DFT results

When CaGeO3 perovskite in Pnma is calculated with revPBE, the average volume per atom is 11.2 Å3/atom. As measured, it has a volume of 10.32 Å³/atom (diffraction).
When RuIr in C2/m is calculated with DFT-PBEsol, the average volume per atom is 13.7 Å3/atom.
We ran MACE-MPA-0 (machine-learned potential) on PtNiCu2Al4 in Pmmm (-2% biaxial strain in the (001) plane) (remark: doubtful: it relaxed to a cell whose proportions differ from the given one's by over 8%) and found that its average volume per atom is 13.2 Å3/atom.
We ran DFT-PBEsol on PbGa9 in C2, monoclinic and found that its average volume per atom is 19.4 Å3/atom.
We ran DFT-PBE on Fe2CoNi in R3m, rhombohedral and found that its average volume per atom is 11.4 Å3/atom.
We ran DFT-PBEsol on ordered Ta0.5Nb0.5Al3 in C2/m, monoclinic and found that its average volume per atom is 15.6 Å3/atom.
When stannite Cu2CdSnSe4 in I-42m, tetragonal is calculated with MACE-MPA-0 (machine-learned potential), the average volume per atom is 25.4 Å3/atom. As measured, it has a volume of 24.26 Å³/atom (diffraction).
We ran SevenNet-0 (machine-learned potential) on CuZn3Sn2 in Pmm2, orthorhombic (+0.5% biaxial strain parallel to (100)) and found that its average volume per atom is 19.5 Å3/atom.